First-principles data

r2SCAN meta-GGA predicts that a dilute solid solution of copper in L12 Mn3Ge in Pm-3m (remark: it replaces Mn; with a chemical potential of -0.05 eV for the replaced atom) has an E_sol relative to the pure solute element of 0.22 eV.
r2SCAN with HSE06 band edges predicts that Nb on Ta's site in Li2TaNbO6 in R3 (remark: further charges may be stable) has an emission linewidth at room temperature for electron capture by the +3 charge state of 0.81 eV.
r2SCAN meta-GGA gives the (110) face of Zr5HfN3 in Cmmm (terminated by a half layer of N over Hf) a surface energy of 2.02 J/m2.
r2SCAN meta-GGA predicts that a neutral Ba vacancy in Ba3SrBiO6 in R-3 (Ba-rich) has a ΔM_tot of 0.0 Bohr magnetons.
r2SCAN with HSE06 band edges predicts that a V(O) center in Mo4ThRb4O16 in C2/c (Wyck. 8f, x/a = 0.18, y/b = 0.29, z/c = 0.08) (remark: further charges may be stable) has a zero-phonon transition energy for hole capture by the q = +1 defect of 3.11 eV, a relaxation energy E_rel (hole capture, initial charge +1) of 1.84 eV, an average vibrational quantum for hole capture by a center of charge +1 of 51 meV, a classical barrier for nonradiative hole capture in charge state +1 of 0.22 eV, a PL peak position for radiative hole capture by the +1 charge state of 1.27 eV and a full width at half maximum of the emission band at room temperature for hole capture at charge +1 of 0.83 eV.
r2SCAN meta-GGA predicts that La2Sn2O7 (lanthanum stannate) in Fd-3m has a first-neighbor distance r(Sn–O) of 2.08 Å and a first-neighbor distance r(La–O) of 2.32 Å.
r2SCAN meta-GGA predicts that the (001) surface of Co2Si in Pnma (ending in Co over Si) has a WF of 4.61 eV.
r2SCAN meta-GGA predicts that CaAlO(BO3) in Ccc2 has a V/N of 12.9 Å3/atom. Measurements on it find a volume of 12.89 Å³/atom (diffraction).
r2SCAN+rVV10 with HSE06 band edges gives a Mg(Ga) center in Al4GaSb5 in Imm2 a transition level ε(0/−) measured from the VBM of 0.03 eV and a transition level ε(0/−) measured down from the CBM of 1.57 eV.
HSE06 hybrid DFT predicts that the C(N)-Ge(Ga) complex in GaN (gallium(III) nitride) has a transition level ε(+/0) measured from the VBM of 0.16 eV and a transition level ε(+/0) measured down from the CBM of 3.03 eV.
r2SCAN+rVV10 with HSE06 band edges gives a H(i) center in SrSeO3 (strontium selenite) in P2_1/c (in the growth limit that most favours this defect) (remark: further charges may be stable) a defect formation energy at the valence band maximum (q = +1) of -1.44 eV, a defect formation energy at the valence band maximum (q = 0) of 1.88 eV and a defect formation energy at the valence band maximum (q = -1) of 5.18 eV.
HSE06 hybrid DFT predicts that Cl on O's site next to interstitial O in alpha-Al2O3 in R-3c (remark: at or just beyond a band edge in HSE06) has a transition level ε(−/3−) measured from the VBM of 8.25 eV and a transition level ε(−/3−) measured down from the CBM of -0.14 eV.